First-principles data

Within PBE, Fe2Co4InSi in R-3m (+2% biaxial strain in the (0001) plane) is found to have a V/N of 12.6 Å³ per atom.
Li2TaNbP2F2 in P-6m2 was studied in SevenNet-0 (machine-learned potential), where its V/N equals 13.6 Å³ per atom.
rutile GeO2 in P42/mnm (-3% biaxial strain in the (001) plane) was studied in rigid-ion Morse (force field), where its V/N equals 9.0 Å³ per atom. In experiments on unstrained GeO2 (P42/mnm), the volume is 9.22 Å³/atom (diffraction).
FeTi2S2Se2 in C2/m was studied in PBE, where its V/N equals 16.5 Å³ per atom.
Within PBE, TiNb3Ru4 in P4/mmm is found to have a V/N of 15.6 Å³ per atom.
InGaAl2O6 in Cm was studied in MACE-MPA-0 (machine-learned potential), where its V/N equals 11.3 Å³ per atom.
Within SevenNet-l3i5 (machine-learned potential), BaAl2SnO6 in R32 (4 GPa) is found to have a V/N of 11.1 Å³ per atom.
Within PET-MAD-S 1.6 (machine-learned potential), SiO2 in Ima2 (-1.6% biaxial strain in the (001) plane) is found to have a V/N of 17.2 Å³ per atom. Experiment gives unstrained SiO2 (P3221) a volume of 12.54 Å³/atom (diffraction).
Hf2S in P63/mmc (+0.5% (11-20) biaxial strain) was studied in PET-OMat-S (machine-learned potential), where its V/N equals 19.6 Å³ per atom.
CaBe2As2 in P-3m1 was studied in PBEsol, where its V/N equals 17.4 Å³ per atom.
RbKDy2S4 in C2/m was studied in SevenNet-0 (machine-learned potential), where its V/N equals 27.0 Å³ per atom.
Within r2SCAN, Hf2Zr5N7 in C2/m (C2/m ordering, 48% unlike pairs) is found to have a V/N of 11.9 Å³ per atom.
Be4TiV in F-43m (+1.6% (110) biaxial strain) was studied in CHGNet 0.3.0 (machine-learned potential), where its V/N equals 10.5 Å³ per atom.
beta-CsCl (+2% (001) biaxial strain) was studied in PET-OMAD-S (machine-learned potential), where its V/N equals 42.3 Å³ per atom. When unstrained CsCl (Fm-3m) is measured, the volume is 43.24 Å³/atom (diffraction).
Within PBE, ZrNb in R-3m is found to have a V/N of 20.7 Å³ per atom.
Within PBEsol, Cu2ZnGeSe4 in I-4 (-2.25% biaxial strain in the (001) plane) is found to have a V/N of 21.1 Å³ per atom. In experiments on unstrained Cu2ZnGeSe4 (I-42m), the volume is 21.73 Å³/atom (diffraction).